DFT results

LiAlCr4S8 (F-43m, no. 216)
functional: HSE06
calculated minimum direct band gap: 2.70 eV

BaB4O7 (Pnma)
functional: HSE06
calculated minimum direct band gap: 8.54 eV
calculated band gap with SOC: 8.40 eV

C14H18N2O3S (P-1)
functional: HSE06
calculated minimum direct band gap: 3.61 eV
calculated band gap with SOC: 3.60 eV

C20H14O2S2 (C2/c, no. 15)
functional: HSE06
calculated minimum direct band gap: 3.00 eV
calculated band gap with SOC: 2.97 eV

Na2InBS4 (I-4, no. 82)
functional: r2SCAN
calculated minimum direct band gap: 3.08 eV

Li2YbVF8 (I-4, no. 82)
functional: HSE06
calculated minimum direct band gap: 4.21 eV

KCoIrCl6 (C2)
functional: HSE06
calculated minimum direct band gap: 3.56 eV
calculated band gap with SOC: 3.32 eV

Fr2ReCl6 (Fm-3m, no. 225)
functional: HSE06
calculated minimum direct band gap: 3.09 eV

LaLuO3 (R-3c)
functional: HSE06
calculated minimum direct band gap: 5.65 eV
calculated band gap with SOC: 5.61 eV
calculated direct band gap with SOC: 5.61 eV
experiment: LaLuO3 (Pnma): optical gap = 5.6 eV (at an unstated temperature, on a single crystal)

LiPO2F2 (C2/c, no. 15)
functional: HSE06
calculated minimum direct band gap: 7.89 eV
calculated band gap with SOC: 7.85 eV

Mn6O7F5 (P1)
functional: HSE06
calculated minimum direct band gap: 1.45 eV

Ba2TiVS6 (C2/m, no. 12)
functional: HSE06
calculated minimum direct band gap: 0.31 eV

PuF3 (P6_3/mmc, no. 194)
functional: r²SCAN+U
calculated minimum direct band gap: 2.00 eV
calculated band gap with SOC: 1.72 eV

YVS3 (Pnma, no. 62)
functional: HSE06
calculated minimum direct band gap: 1.11 eV

TlHgRu2O8 (C2/m, no. 12)
functional: r2SCAN
calculated minimum direct band gap: 0.21 eV
calculated band gap with SOC: 0.12 eV

Al6(BO3)5F3 (P6_3/m, no. 176)
functional: HSE06
calculated minimum direct band gap: 8.28 eV
calculated band gap with SOC: 8.22 eV

La3Sc2Ga3O12 (Ia-3d)
functional: HSE06
calculated minimum direct band gap: 5.02 eV
calculated band gap with SOC: 5.01 eV

CrVI4 (P-1, no. 2)
functional: HSE06
calculated minimum direct band gap: 2.21 eV
calculated band gap with SOC: 2.16 eV

Rb2O2 (Immm, no. 71)
functional: r2SCAN
calculated minimum direct band gap: 2.35 eV

C4H12N6 (P2_1/c, no. 14)
functional: HSE06
calculated minimum direct band gap: 6.28 eV
calculated band gap with SOC: 5.94 eV

LiAlP2Se6 (C2)
functional: HSE06
calculated minimum direct band gap: 2.87 eV
calculated band gap with SOC: 2.77 eV

CaReO4Cl·2H2O (Cmcm)
functional: HSE06
calculated minimum direct band gap: 4.73 eV
calculated band gap with SOC: 4.57 eV
calculated direct band gap with SOC: 4.68 eV

BaGdCuSeS2 (Cmcm, no. 63)
functional: r²SCAN+rVV10
calculated minimum direct band gap: 1.53 eV

NaCa3RhO6 (R-3c, no. 167)
functional: HSE06
calculated minimum direct band gap: 1.42 eV

SrCrNpO6 (P-31c, no. 163)
functional: HSE06
calculated minimum direct band gap: 2.62 eV

C3S2Cl4 (P2_1/c, no. 14)
functional: HSE06
calculated minimum direct band gap: 2.68 eV
calculated band gap with SOC: 2.67 eV

CdS (P4_2/mnm, no. 136)
functional: HSE06
calculated minimum direct band gap: 2.33 eV
calculated band gap with SOC: 2.31 eV
experiment: CdS (hexagonal, P63mc): band gap = 2.42 eV

Ag2HPO4 (P3_112, no. 151)
functional: GW (G0W0@r²SCAN)
calculated minimum direct band gap: 3.76 eV
Z_VBM: 0.77
renormalisation factor Z at the conduction-band minimum: 0.82
calculated band gap with SOC: 3.49 eV
calculated direct band gap with SOC: 3.72 eV

SrMgNiF6 (P-31c, no. 163)
functional: HSE06
calculated minimum direct band gap: 6.64 eV

SrLa2Te4 (Imma)
functional: HSE06
calculated minimum direct band gap: 1.49 eV
calculated band gap with SOC: 1.22 eV
calculated direct band gap with SOC: 1.22 eV

AmSI (R-3m)
functional: r²SCAN+rVV10
calculated minimum direct band gap: 0.15 eV
calculated band gap with SOC: 0.10 eV

Li2SrNpCl8 (P2/m, no. 10)
functional: r²SCAN+U
calculated minimum direct band gap: 2.32 eV
calculated band gap with SOC: 2.10 eV